* Co3NiSi8 (space group Pmmm): DFT-LDA electronic density of states near the Fermi level (within about 0.4 eV) 0.283 states/eV per atom
* wurtzite indium antimonide: r2SCAN meta-GGA (remark: without LO-TO splitting) highest Γ-point phonon frequency 176 cm⁻¹; vs experimental value: InSb (F-43m): highest zone-centre phonon 184.8 cm⁻¹
* AlTi6SiC4 (space group No. 187): GGA-PBE volume per atom 12.4 A^3/atom
* Nb2CaSrO6 (space group No. 123): GGA-PBE C33 351.7 GPa, C44 47.23 GPa, polycrystalline Poisson's ratio ν (Hill average) 0.316, polycrystalline P-wave velocity 7.301 km/s, transverse acoustic velocity v_T in polycrystalline form 3.784 km/s, Debye temperature from elastic constants 533.5 K
* Ge2SiN4 (space group No. 9), +2.4% [100]/[010] shear strain: HSE06@PBE calculated band-gap energy 3.71 eV
* K2W3O9 (space group P-3m1): GGA-PBEsol formation enthalpy -2.27 eV per atom
* InCoAu (space group No. 194): SevenNet-l3i5 (machine-learned potential) (remark: without LO-TO splitting) highest Γ-point phonon frequency 192 cm⁻¹
* AlB2N3 (space group No. 42), at p = 3 GPa: DFT-LDA volume per atom 9.1 A^3/atom
* ordered Cd0.5Hg0.5Se (space group No. 160), under biaxial strain of -3% in the (0001) plane: PET-OMAD-S (machine-learned potential) volume per atom 27.6 A^3/atom
* C40 NbSi2 (space group P6422), +3% uniaxial strain along [1-100], other dimensions held: GGA-PBEsol mean nearest-neighbor separation 2.580 angstrom, shortest center-to-vertex distance in the Nb coordination polyhedron 2.608 angstrom, longest Nb–neighbour distance in the first coordination sphere 2.901 angstrom
* CuRuTi2 (space group No. 99): PET-OMat-S (machine-learned potential) (remark: without LO-TO splitting) highest Γ-point phonon frequency 294 cm⁻¹
* HfTaSSe3, sheet: GGA-PBEsol a-axis lattice constant 3.528 angstrom, lattice constant b 6.132 angstrom, mean nearest-neighbor separation 2.535 angstrom, geometric thickness (center to center of the outermost atoms) 3.264 angstrom, shortest center-to-vertex distance in the S coordination polyhedron 2.459 angstrom, longest S–neighbour distance in the first coordination sphere 2.507 angstrom
* MoAsF (space group No. 160), uniaxial [1-100] strain of +2.25%, laterally clamped: HSE06 hybrid DFT calculated direct band gap 2.165 eV
* CoTa2 (space group Fm-3m): SCAN magnetic moment 0.37 μB per atom
* CuMgP (space group No. 62): HSE06 hybrid DFT calculated band-gap energy 0.51 eV
* CdFeC2O6 (space group R-3): PBEsol+U maximum spin magnetic moment on a single atom 3.779 μ_B
* Ti3Zn (space group Pmm2), +1.5% biaxial strain in the (001) plane: GGA-PBEsol volume per atom 16.1 A^3/atom
* Al2AsP (space group P3m1): PBE+D3 volume per atom 21.9 A^3/atom
* BiIn2GaO6 (space group R3): GGA-PBE harmonic average of the effective mass of holes over crystal directions 1.998 m0
* 3C-SiC (space group F-43m): non-SCC DFTB (tight binding) (remark: doubtful: it includes the strain energy of another functional's geometry) energy relative to the P3m1 phase -739.8 meV atom⁻¹
* YSnSbTe4, 2D sheet, constrained to the SnBiSbTe4 lattice: GGA-PBEsol harmonic average of the effective mass of holes over crystal directions 0.215 m0
* Na3ScF6 (space group P21/c), +1% biaxial strain in the (001) plane: GGA-PBEsol longest Sc–neighbour distance in the first coordination sphere 2.027 angstrom, ε_⊥ (normal to the (001) plane) -0.763 %
* InNaSe2 (space group No. 166): MACE-MPA-0 (machine-learned potential) volume per atom 24.7 A^3/atom; vs experimental value: volume 23.79 Å³/atom (diffraction)
* TiHf2NbC4 (space group C2/m), -0.8% biaxial strain in the (100) plane: r2SCAN meta-GGA volume per atom 11.4 A^3/atom
* CuSnO2 (space group P4mm): r2SCAN+D3(BJ) volume per atom 15.9 A^3/atom
* ordered HfS0.25Se1.75 (space group No. 8), under biaxial strain of -1.2% in the (100) plane: MACE-MPA-0+D3(BJ) (machine-learned potential) volume per atom 23.1 A^3/atom
* NbAuNa2O4 (space group No. 187): MACE-MPA-0 (machine-learned potential) (remark: without LO-TO splitting) highest Γ-point phonon frequency 791 cm⁻¹
* Ti5ZrN6 (space group No. 12), under biaxial strain of -1% in the (001) plane: PET-OMat-S (machine-learned potential) volume per atom 9.9 A^3/atom
* CoFe2Ag3O6 (space group No. 12): PBE+U formation enthalpy -1.16 eV per atom
* Al3Ga2InN6 (space group No. 156), ε_biax = -2.4% in the (11-20) plane, all other strains zero: GGA-PBEsol energy difference ΔE with respect to the unstrained lattice 19.38 meV atom⁻¹, direction-averaged in-plane stress σ_ip (positive for tension) -11.49 GPa
* zirconium silicate (space group No. 115): DFT-LDA crystal density 5.215 g/cm3, mean nearest-neighbor separation 1.875 angstrom, a-axis lattice constant 3.300 angstrom, cell parameter along the c axis 5.360 angstrom, ⟨d_NN⟩ (Si site, 8-fold coordination) 2.076 angstrom; vs experimental value: ZrSiO4 (phase not stated): density 4.68 g/cm³
* TiPt3Si4 (space group Pm), -0.75% biaxial strain in the (001) plane: GGA-PBEsol energy difference ΔE with respect to the unstrained lattice 1.360 meV atom⁻¹, direction-averaged in-plane stress σ_ip (positive for tension) -1.887 GPa